Simulation summary

[PBE0@PBE] SnSi3O8 (space group C2), at 3 GPa: calculated smallest direct gap = 6.054 eV
[GW (G0W0 from PBE)] Y2SeTe2 (space group P-6m2): calculated smallest direct gap = 2.292 eV
[HSE06@PBE] CdRbI3 (space group P6_3mc): calculated smallest direct gap = 2.796 eV
[GW (G0W0 from PBEsol)] CuScTe2 (space group P3m1): calculated smallest direct gap = 1.542 eV
[r2SCAN] InGaSeTe (space group R3m): calculated smallest direct gap = 0.900 eV
[GW (G0W0 from PBE)] In2GeSiO7 (space group Cm), +3.6% biaxial strain in the (001) plane: calculated smallest direct gap = 3.916 eV
[HSE06] Ti2PbSrO6 (space group I-42m), +3% uniaxial strain along [001]: calculated smallest direct gap = 3.321 eV
[HSE06@PBE] SiO2 (space group C2), +2% biaxial strain in the (001) plane: calculated smallest direct gap = 7.316 eV; vs experimental value: unstrained SiO2 (P42/mnm): optical gap 8.75 eV (single crystal, 290 K, optical absorption threshold)
[PBE+D3] ZnHgS2 (space group P3m1), -1.5% uniaxial strain along [11-20]: calculated smallest direct gap = 0.414 eV
[revPBE] GaInAs2 (space group P-4m2), on the lattice of InGaP2 (remark: doubtful: the result may owe much to the strain of another method's geometry): calculated smallest direct gap = 0.651 eV; vs experimental value: unstrained Ga0.5In0.5As (alloy, F-43m): band gap 0.75 eV
[PBE+D2] SiGe5N8 (space group Pm): calculated smallest direct gap = 2.584 eV
[HSE03] paraelectric NbLiO3: calculated smallest direct gap = 3.595 eV; vs experimental value: NbLiO3 (R3c): smallest direct gap 4.0 eV (single crystal, 298 K, direct transition)